- Pb<sub>3</sub>S<sub>2</sub>Cl<sub>2</sub> in #12: r2SCAN static dielectric constant 42.1
- CsMg<sub>4</sub>As<sub>3</sub> (cesium magnesium arsenide) in #123: rSCAN effective mass of electrons 0.35 mₑ
- MgTe in F-43m: vdW-DF average volume per atom 35.6 Å³/atom [observed: MgTe (P63mc): volume 32.42 Å³/atom (diffraction)]
- Ti2Si5C7 in R3m: B3LYP wavenumber of the lowest-lying optical phonon at the Brillouin zone centre (negative if imaginary) 67.60 cm-1
- BaSbO<sub>3</sub> in #146, lattice fixed to that of BaBiO<sub>3</sub>: HSE06 calculated electronic band gap 3.20 eV [observed: unstrained BaSbO3 (breathing-distorted cubic perovskite, Fm-3m): smallest direct gap 2.54 eV (powder, 300 K, diffuse reflectance spectroscopy)]
- beta-cristobalite silicon(IV) oxide in #122: PET-OMat-S (machine-learned potential) average volume per atom 15.6 Å³/atom [observed: SiO2 (P3221): volume 13.03 Å³/atom (diffraction)]
- Y-Ag-Al compound YAg<sub>4</sub>Al in #216, lattice fixed to that of YAg<sub>4</sub>In: LDA calculated electronic band gap 0.00 eV
- TaWS<sub>2</sub>Se<sub>2</sub> in #156: RPA@r2SCAN formation energy from the elements -0.92 eV atom⁻¹
- Sr3YAl8 in P3m1: r2SCAN+SOC formation energy from the elements -0.32 eV atom⁻¹
- KIrS<sub>2</sub> (potassium iridium sulfide) in #164: WC formation energy from the elements -0.77 eV atom⁻¹
- indium(II) sulfide (InS) in #58, +1.6% biaxial strain in (001), no Poisson relaxation: r2SCAN mean nearest-neighbour (NN) spacing 2.543 Å, minimum distance from S to its nearest neighbors 2.543 Å, longest S–X distance (X = first-shell neighbor) 2.558 Å
- SrCaHf<sub>2</sub>O<sub>6</sub> (strontium calcium hafnium oxide) in #44: PBEsol calculated E<sub>g</sub>^dir 4.036 eV
- Co-V compound CoV in #123: HSE06 N(E) within ~0.4 eV of E<sub>F</sub> 0.844 states/eV per atom
- CdPtSn<sub>2</sub>O<sub>6</sub> (cadmium platinum tin oxide) in #65, under 6 GPa pressure: PET-OMat-S (machine-learned potential) average volume per atom 12.7 Å³/atom
- Ta-Pd-Al compound TaPd<sub>2</sub>Al in #123: LDA wavenumber of the lowest-lying optical phonon at the Brillouin zone centre (negative if imaginary) 118.1 cm-1
- Al<sub>5</sub>B<sub>2</sub>P<sub>2</sub>As<sub>5</sub> in #160: HSE06 calculated E<sub>g</sub>^dir 1.035 eV, hole conductivity effective mass (directional harmonic mean) 0.325 mₑ